When NbSe2 (P63/mmc) is calculated with r2SCAN+D3(BJ), the volume is 21.7 Å³ per atom. Measurements on NbSe2 (P-6m2) find a volume of 21.56 Å³/atom (diffraction).
When MgTeSe4 (P2/c) is calculated with HSE06, the volume is 27.0 Å³ per atom.
We ran LDA on Hg2CuBS4 (I-4) and found that its volume is 18.3 Å³ per atom.
When In2LiPd (Fm-3m) is calculated with OFR2, the volume is 17.3 Å³ per atom.
When ZrNbAs (I4/mmm) (+0.8% biaxial strain in the (001) plane) is calculated with r²SCAN, the volume is 18.7 Å³ per atom.
When Mn2Fe4AlIn5 (I4/mmm) is calculated with PBEsol, the volume is 15.4 Å³ per atom.
When ceria (CeO2) (Fm-3m) (-0.75% uniaxial strain parallel to [001]) is calculated with r²SCAN, the volume is 13.3 Å³ per atom. Experimentally, unstrained CeO2 (Fm-3m) has a volume of 13.18 Å³/atom (298 K, diffraction).
We ran PBEsol on Ga5InPAs5 (Pmm2) and found that its volume is 23.1 Å³ per atom.